[rev-vdW-DF2] ZrTaAlC (space group Cm, No. 8) (remark: doubtful: it includes the strain energy of another functional's geometry): formation energy per atom = -0.6 eV atom⁻¹
[HISS+SOC] In3GaAs2Sb2 (space group Cm, No. 8) (remark: doubtful: the gap is so narrow that the bands may be inverted): effective mass of electrons = 0.03 m_0
[MS2] NiCu2Sn2 (space group P-6m2, No. 187): D(E) averaged from about 0.2 eV below to about 0.2 eV above EF = 0.244 states/eV per atom
[DFT-PBEsol] TaW5 (space group Cmmm, No. 65): compression modulus = 304 GPa
[DFT-r2SCAN] V4Ni (space group C2/m): lattice parameter a = 11.99 angstrom, length of lattice vector b = 4.282 angstrom, unit-cell parameter c = 2.464 angstrom, calculated density = 6.938 g/cc, avg. NN distance rNN = 2.450 angstrom, ∠(a, c) of the conventional cell = 96.84 degrees
[DFT-PBEsol] In2GaAlN4 (space group P-42m, No. 111), (001) plane strained biaxially by -1%: computed band gap = 0.8 eV
[SevenNet-0 (machine-learned potential)] Ba2CdO3 (space group Immm, No. 71): formation energy per atom = -2.0 eV atom⁻¹
[DFT-r2SCAN] Ba2Cu2CoO2Se2 (space group I4/mmm, No. 139) (remark: doubtful: the run may have ended in a false, metastable or unconverged electronic or spin state): D(E) averaged from about 0.2 eV below to about 0.2 eV above EF = 0.254 states/eV per atom, spin polarization around the Fermi energy = -69.79 %, maximum atom-resolved spin moment = 2.405 μ_B
[AM05] Nb5Pd (space group Cmmm, No. 65), (010) plane strained biaxially by +2%: computed band gap = 0.0 eV
[HSE12s] eta-AuSn4 (space group Ccce), +1.6% uniaxial strain along [001] (remark: without LO-TO splitting): highest phonon wavenumber at q = 0 (without LO–TO splitting) = 139 cm-1
[RPA@r2SCAN] ZrRuFeSn (space group F-43m): formation energy per atom = -0.5 eV atom⁻¹
[DFT-HSE06] Ga2AlAs3 (space group I-4m2, No. 119): computed band gap = 1.8 eV
[TM] LuZr4 (space group I4/m, No. 87): mean atomic volume = 24 Å³/atom
[DFT-PBEsol] MgAg3 (space group Pmmm, No. 47): compression modulus = 93 GPa
[DFT-PBEsol] wurtzite GaAs (space group P63mc), -1% biaxial strain in the (11-20) plane: strain energy per atom = 2.333 meV/atom, mean biaxial stress (tension positive) = -1.549 GPa
[rVV10] ZrHfS3Te (space group P3m1, No. 156): lowest optical-branch frequency at the BZ center (negative for an imaginary mode) = 17.94 cm-1
[DFT (LDA)] Li2AgAs (space group P6_3/mmc, No. 194): D(E) averaged from about 0.2 eV below to about 0.2 eV above EF = 0.071 states/eV per atom
[PET-OMAD-S (machine-learned potential)] LaPt2Al (space group R-3m, No. 166): formation energy per atom = -1.0 eV atom⁻¹
[DFT-r2SCAN] MgCd3SeTe3 (space group Pmm2, No. 25), uniaxially strained by +2% along [010]: mean atomic volume = 33 Å³/atom
[PET-MAD-S 1.6 (machine-learned potential)] Al2AsSb (space group R3m, No. 160), uniaxially strained by -0.5% along [11-20]: mean atomic volume = 26 Å³/atom
[PET-OMat-S (machine-learned potential)] FeSi2 (space group P4/mmm), +2% uniaxial strain along [001]: strain energy per atom = 6.493 meV/atom, σ (uniaxial, tension positive) = 8.194 GPa
[DFT-r2SCAN] alpha-zinc pyrovanadate, uniaxially strained by -1.5% along [001]: mean atomic volume = 13 Å³/atom [experimental value: unstrained Zn2V2O7 (C2/m): volume 12.71 Å³/atom (diffraction)]
[DFT-PBEsol] CuPtF6 (space group R-3), -2% uniaxial strain along [0001]: magnetization M = 0.1 μB per atom
[DFT-PBEsol] ferroelectric LiTaO3 (space group R3c): total (electronic + ionic) dielectric constant = 41 [experimental value: static permittivity 47 (LiNbO3 type, single crystal, at 1 kHz)]
[DFT-r2SCAN] Ca3Ga2As4 (space group C2/c, No. 15): computed smallest direct gap = 1.096 eV
[DFT-HSE06] Hf2Ti3NbN6 (space group P-6m2): D(E) averaged from about 0.4 eV below to about 0.4 eV above EF = 0.251 states/eV per atom
[DFT-PBEsol] La2Ti4PdRh3 (space group Amm2, No. 38) (remark: doubtful: it relaxed to a cell whose proportions differ from the given one's by over 8%): mean atomic volume = 20 Å³/atom
[DFT-r2SCAN] ZnLi2SiS4 (space group Pmn21) (remark: doubtful): hole eff. mass (directional harmonic avg.) = 1.317 m_0
[DFT-HSE06] YFe2GeSi (space group I4mm), -0.75% biaxial strain in the (001) plane (remark: doubtful): strain energy per atom = 1.080 meV/atom, mean biaxial stress (tension positive) = -1.865 GPa
[DFT-r2SCAN] ZnCdSSe (space group Cm, No. 8) (remark: without LO-TO splitting): highest phonon wavenumber at q = 0 (without LO–TO splitting) = 297 cm-1
[r2SCAN+D3(BJ)] HfTi2S6 (space group C2/m, No. 12): formation energy per atom = -1.7 eV atom⁻¹
[DFT-r2SCAN] In4Ga3AlP8 (space group P-4m2, No. 115): lowest optical-branch frequency at the BZ center (negative for an imaginary mode) = 45.49 cm-1, average lattice thermal conductivity at 300 K = 38.86 W m⁻¹ K⁻¹, 300 K lattice thermal conductivity (LTC) transverse to the c axis = 44.82 W m⁻¹ K⁻¹, lattice thermal conductivity κL along c at 300 K = 26.96 W m⁻¹ K⁻¹, directionally averaged lattice thermal conductivity at 300 K without isotope scattering = 39.65 W m⁻¹ K⁻¹